Computed values

With G0W0 with the Bethe-Salpeter equation (from r2SCAN), we obtain for Ba2AlH7 (C2/c) an energy of the lowest direct exciton by G0W0 and the Bethe-Salpeter equation of 4.58 eV and a computed binding energy of the exciton that the optical gap counts of 0.62 eV.
Calculations on CrFeO4 (Pc, #7) with r2SCAN+U yield a computed least direct gap of 0.84 eV.
Calculations on Lu2Pt2Y (Pnma, #62) with r2SCAN meta-GGA yield a volume of 23.7 Å³ per atom.
Calculations on AlBBaO4 (P212121, #19) with r2SCAN meta-GGA yield a density of 3.86 g/cm³, an energy above competing phases of 20 meV/atom and a cohesive energy of 6.41 eV/atom.
Calculations on Ge2NaO6V (C2/c, #15) with r2SCAN meta-GGA yield a computed least direct gap of 1.06 eV.
Calculations on I2Lu (P-3m1, #164) with r2SCAN+rVV10 yield a net magnetic moment of 0.00 μB per atom.
Calculations on LiSc2TaN4 (I4/mmm) (no spin) with r2SCAN meta-GGA yield a formation energy of -1.71 eV per atom.
Calculations on Rb2AuSb (Cmcm) with DFT (PBE) yield a volume of 39.4 Å³ per atom.
With HSE06 hybrid DFT, we obtain for TmS2 (P21/c) (remark: 4f levels left out) a computed band gap of 1.03 eV.
With r2SCAN meta-GGA, we obtain for BCoRe (Pnma, #62) (no spin) a formation energy of -0.22 eV per atom.
With r2SCAN+rVV10, we obtain for IY (P-6m2, #187) a density of 6.21 g/cm³, a cohesive energy of 3.89 eV/atom and a states at Fermi level of 0.106 per eV per atom.
Calculations on Th3P4-type As4Th3 with r2SCAN meta-GGA yield a volume of 25.2 Å³ per atom.
With r2SCAN meta-GGA, we obtain for CuKMnSe2 (I-4m2, #119) a net magnetic moment of 0.00 μB per atom.
Calculations on AlF6Tl3 (R-3, #148) with r2SCAN+rVV10 yield a bulk modulus of 46 GPa.
Calculations on quartz-type AsBO4 (P3121, #152) with r2SCAN meta-GGA yield a formation energy of -1.79 eV per atom.
Calculations on BiLiO2 (C2/c, #15) with r2SCAN meta-GGA yield a volume of 16.9 Å³ per atom. In the lab, BiLiO2 (Ibam) shows a volume of 14.51 Å³/atom (diffraction).